Mg3Al2Ge3 (203) surface in Pnma, #62; r²SCAN; work function 3.74 eV
monoclinic Cr3S4; r²SCAN; mean atomic volume 16.7 Å^3/atom [lab value: volume = 15.71 Å³/atom (diffraction)]
Sr3CuGe2 in Pnma, #62; r2SCAN+rVV10; bulk modulus K 38 GPa
Sc4ZrO (111) surface in C2/c, #15; r2SCAN+rVV10; work function 3.48 eV
CrB-type scandium monosilicide in Cmcm, #63, ISPIN = 1; r²SCAN; formation enthalpy -0.87 eV atom⁻¹
TiIrSi in Pnma, dilute Y solute; r²SCAN; solution energy of Y -1.20 eV; enthalpy of dissolution per Y atom at saturation 0.77 eV; volume change per Y solute atom 9.6 Å3
ordered FeGa0.2Al0.8 (111) surface in P4/mmm, #123; r²SCAN; surface formation energy 1.90 J/m2
Pb3As2 in R-3m, compare: elements; RPBE; DFT-RPBE band gap energy E_g 0.00 eV
Eu2Y in P63/mmc; r2SCAN+rVV10; formation enthalpy 0.03 eV atom⁻¹
KSrP in Pnma, #62; HSE06; lowest E_f (antisite pair) 0.65 eV
Hg3CdTe4 in I-42m; r2SCAN+rVV10; theoretical density 7.31 g cm⁻³; signed distance to the hull of all other phases (positive above) 4 meV/atom; crystal binding energy relative to isolated atoms 1.92 eV atom⁻¹
La2MgCo2 (210) surface in P4/mbm, #127; r²SCAN; work function 2.99 eV
ordered Sb2Se2.625S0.375 in P-1, #2; r2SCAN+rVV10; shear modulus of elasticity 14 GPa; modulus of elasticity 35 GPa
ordered In0.125Ga0.875As in F-43m, #216, Na interstitial defect; the study of a defect (r2SCAN, against HSE06's band edges); mid-gap defect formation energy in the most favourable chemical-potential limit 1.03 eV; formation energy of the interstitial with the Fermi level at midgap, referenced to the pure element 0.33 eV
YScSb in P4/nmm, #129; r²SCAN; particle elongation (Gibbs–Wulff construction) 1; equilibrium morphology flatness 1.164; mean specific surface energy of the Wulff polyhedron 0.99 J/m2; formation energy at a particle size of 5 nm -0.802 eV atom⁻¹; particle sphericity from the Wulff construction 0.91
Y15VSe16S16 in P1, #1; r²SCAN; calculated E_gap 1.10 eV